## CsCl-type BrCs [Pm-3m, No. 221]
r2SCAN+rVV10 results
elastic constant C33: 33.5 GPa
elastic constant C44: 10.9 GPa
elastic constant C66: 10.9 GPa
expt.: C44 = 7.5 GPa (CsCl type, single crystal, 298 K)

## AlF6Na3 [P21/c, No. 14]
PBE0 results
lattice constant a: 5.406 Å
lattice constant b: 5.616 Å
lattice constant c: 9.468 Å
cell angle β: 124.65 degrees
expt.: a = 5.414 Å (monoclinic alpha phase, 295 K, P21/n setting, diffraction, on the paper's own axes)

## N2O6Sr [Pa-3, No. 205]
RPBE results
isotropic shear modulus: 6.53 GPa
isotropic Young's modulus: 17.4 GPa
isotropic Poisson's ratio: 0.331
elastic constant C11: 24.0 GPa
elastic constant C12: 13.7 GPa
elastic constant C13: 13.7 GPa
expt.: shear modulus = 11.5 GPa (293 K, Hill average of single-crystal elastic constants), Young's modulus = 30.9 GPa (293 K, Hill average of single-crystal elastic constants), Poisson's ratio = 0.347 (293 K, Hill average of single-crystal elastic constants), C11 = 42.55 GPa (cubic, single crystal, 293 K), C12 = 29.21 GPa (cubic, single crystal, 293 K)

## Ca2MgO7Si2 [P-421m, No. 113]
RPBE results
elastic constant C33: 128 GPa
elastic constant C44: 13.7 GPa
elastic constant C66: 57.0 GPa
expt.: C33 = 151 GPa (295 K, piezoelectric resonance), C44 = 30 GPa (295 K, piezoelectric resonance), C66 = 54 GPa (295 K, piezoelectric resonance)